Calculated properties

tetragonal TiRh by r²SCAN+D4 -> V/N 14.6 A^3/atom; vs observed: volume = 14.60 Å³/atom (diffraction)
monoclinic hafnium(IV) oxide, geometry: r2SCAN by G0W0@PBE -> calculated minimum vertical gap between the valence and conduction bands 6.03 eV; vs observed: smallest direct gap = 5.61 eV (monoclinic, powder, 300 K, diffuse reflectance)
GaNb4S8 (F-43m), on the r2SCAN structure by PBEsol with its own U and V -> calculated bandgap energy 0.00 eV; vs observed: band gap = 0.13 eV (cubic lacunar spinel, single crystal, 300 K, infrared reflectivity)
chalcopyrite zinc tin diarsenide (I-42d), at the r2SCAN+rVV10 geometry by QSGW -> calculated minimum vertical gap between the valence and conduction bands 0.93 eV; vs observed: band gap = 0.7 eV (polycrystal, thermal gap from Arrhenius slope of high-temperature conductivity)